DFT results

cubic AlSb was studied in MS2, where its orientationally averaged effective hole mass (harmonic average) equals 0.225 m₀. As measured, it has a hole mass of 0.4 m_e (zincblende, 300 K). PbGeSi2O8 (P3m1) was studied in PBEsol+U, where its orientationally averaged effective hole mass (harmonic average) equals 2.278 m₀. 2H-WSe2 (P63/mmc) (-3% biaxial strain in the (0001) plane) was studied in PBE+D3(BJ), where its orientationally averaged effective hole mass (harmonic average) equals 0.567 m₀, its total energy per atom referenced to zero strain equals 28.15 meV per atom and its direction-averaged in-plane stress σip (positive for tension) equals -7.905 GPa. In the lab, WSe2 (monolayer, P63/mmc) shows a hole mass of 0.45 m_e (monolayer, temperature dependence of Shubnikov-de Haas oscillation amplitude). Within r²SCAN, Al2O3 (Pnnm) (at 8 GPa) (remark: doubtful) is found to have an orientationally averaged effective hole mass (harmonic average) of 2.351 m₀. HgZn3S4 (P3m1, No. 156) (biaxial ε∥ = +1.5%, (0001) plane) was studied in DFT-LDA, where its orientationally averaged effective hole mass (harmonic average) equals 0.351 m₀. A two-dimensional crystal of HfZrS4 was studied in DFT-LDA, where its orientationally averaged effective hole mass (harmonic average) equals 0.233 m₀. Within GGA-PBEsol, 3R-CuAlO2 (remark: doubtful) is found to have an orientationally averaged effective hole mass (harmonic average) of 1.998 m₀. Experiment gives it a hole mass of 0.9 m_e (delafossite 3R, single crystal, in the basal plane, 300 K, ARPES). Within GLLB-SC, PbZnS2 (R3m, No. 160) is found to have an orientationally averaged effective hole mass (harmonic average) of 0.714 m₀. Within BLYP, BaSrTi2O6 (Fm-3m) (remark: doubtful) is found to have an orientationally averaged effective hole mass (harmonic average) of 1.163 m₀. Sr3PbTi2O9 (P-3m1, No. 164) was studied in DFT-LDA, where its orientationally averaged effective hole mass (harmonic average) equals 1.108 m₀. K2NaAlF6 (Fm-3m) was studied in WC (remark: doubtful), where its orientationally averaged effective hole mass (harmonic average) equals 3.504 m₀. Cs2SrV4O12 (P4/mmm, No. 123) (uniaxial strain ∥ [001]: +3%, transverse dimensions constant) was studied in r²SCAN, where its orientationally averaged effective hole mass (harmonic average) equals 3.217 m₀, its total energy per atom referenced to zero strain equals 3.634 meV per atom and its σ_uniaxial (tensile > 0) equals 2.264 GPa.